Formula & Space group & Method & Remark & Highest Γ-point phonon frequency [cm^-1] & observed \\
\hline
Na3FeO4 & I4/mmm, tetragonal & MACE-MPA-0 (machine-learned potential) & not the ground state; without LO-TO splitting & 590 & - \\
MnRhNiGa & Pmmm & r²SCAN & without LO-TO splitting & 276 & - \\
Sc2In3YN6 & P3m1, trigonal & SevenNet-l3i5 (machine-learned potential) & without LO-TO splitting & 604 & - \\
Mn4SiC2As & P-6m2, hexagonal & PET-OMat-S (machine-learned potential) & not the ground state; without LO-TO splitting & 576 & - \\
ScAl2SiNO & R-3m, rhombohedral & MACE-MPA-0 (machine-learned potential) & doubtful: it relaxed to a cell whose proportions differ from the given one's by over 8%; without LO-TO splitting & 654 & - \\
ordered Zn0.5Hg0.5Se & P-4m2, tetragonal & GGA-PBEsol & without LO-TO splitting & 208 & - \\
CO2-III & - & BEEF-vdW & without LO-TO splitting & 2359 & CO2 (alpha-CO2 (cubic), Pa-3): highest zone-centre phonon 2344 cm⁻¹ (film, 65 K, infrared transmission spectroscopy) \\
RbScI4O12 & C2 & MACE-MPA-0 (machine-learned potential) & without LO-TO splitting & 786 & - \\